Simulation summary

| Crystal | Space group | measured | Functional | Shear modulus [GPa] | Young modulus [GPa] |
|---|---|---|---|---|---|
| Fe₂O₃ | C2/c | Fe2O3 (R-3c): Young's modulus = 228 GPa (298 K); Fe2O3 (trigonal, R-3c): shear modulus = 93 GPa (polycrystal, 293 K, isotropic average from single-crystal data) | r2SCAN+U | 60 | 161 |
| TaTiSr₂O₆ | I4/m | - | r²SCAN | 95 | 241 |